Ca3GaAsO3 in P63/mmc by DD-RSH-CAM → calculated band gap 1.9 eV
monoclinic Al1 Na1 S2 in C2/c, using the InAlS2 cell parameters by HSE06 → calculated band gap 3.8 eV
orthorhombic Ga1 Nb8 in Fmmm by HSE06 → calculated band gap 0.0 eV
epsilon-InSe in P-6m2, +1.2% biaxial strain in the (0001) plane by r2SCANh → calculated band gap 1.0 eV; vs measured: unstrained InSe (P-6m2): band gap 1.31 eV (4 K, near-band-edge photoluminescence peak)
rhombohedral Sb2Te3, applied [11-20]–[0001] shear of +2.4% by r2SCAN+D4+SOC (remark: doubtful: the gap is so narrow that the bands may be crossed or inverted) → calculated band gap 0.1 eV; vs measured: unstrained Sb2Te3 (R-3m): band gap 0.28 eV
rhombohedral As1 C1 Ti2 in R-3m by LDA → calculated band gap 0.0 eV
monoclinic Br1 Ga1 I2 in Cm by LDA → calculated band gap 1.5 eV
tetragonal Cu1 Ge1 Zr1 in P4/nmm by OFR2 → calculated band gap 0.0 eV
pyrite-type PdSe2, pressurized to 8 GPa by PBEsol+DMFT → calculated band gap 0.0 eV; vs measured: PdSe2 (Pbca) at ambient pressure: band gap 0.4 eV (powder, resistivity)
monoclinic Bi1 Ga1 O3 in Cm, pressurized to 12 GPa by HSE06 (remark: doubtful: the cell may not be fully relaxed) → calculated band gap 3.0 eV
monoclinic Co1 I6 Pb2 in C2/m by MS0 → calculated band gap 1.2 eV
rhombohedral Ga1 N2 Sc1 in R-3m, uniaxial strain ∥ [0001]: -2% by DD-RSH-CAM → calculated band gap 2.8 eV